Computed values

Cr2Ru2C (space group P63/mmc) | DFT-r2SCAN | E_form: 0.11 eV per atom
Sr2FeOsO6 (space group P2_1/c) | DFT-r2SCAN | net spin moment: 0.00 Bohr magnetons per atom
BaCuN (space group C2/c) | DFT-PBE | volume: 21.0 Å^3/atom [measured: volume = 20.67 Å³/atom (diffraction)]
VMoReB6 (space group P3m1) | DFT-r2SCAN | net spin moment: 0.00 Bohr magnetons per atom
MnNbSbO6 (space group Cmmm) | r²SCAN+U | crystallographic density Dx: 5.73 g/cm^3 | E_hull (compound itself excluded from the hull): 18 meV per atom
CaPtCd2 (space group Cmcm) | DFT-r2SCAN | crystallographic density Dx: 8.60 g/cm^3 | E_hull (compound itself excluded from the hull): -20 meV per atom | cohesive energy per atom: 3.10 eV per atom | DOS(EF): 0.48 per eV per atom
RbMgPdF5 (space group Imma) | r²SCAN+rVV10 | modulus of elasticity in shear: 19 GPa | E: 50 GPa
Hg3IBr5 (space group Cc) | r²SCAN+rVV10 | net spin moment: 0.00 Bohr magnetons per atom